DFT results

* GdPt in Pnma, no. 62: BEEF-vdW lattice constant a 7.216 Å, lattice constant b 4.577 Å, lattice constant c 5.696 Å; vs lab value: a = 7.164, b = 4.458, c = 5.574 Å (diffraction, on the paper's own axes)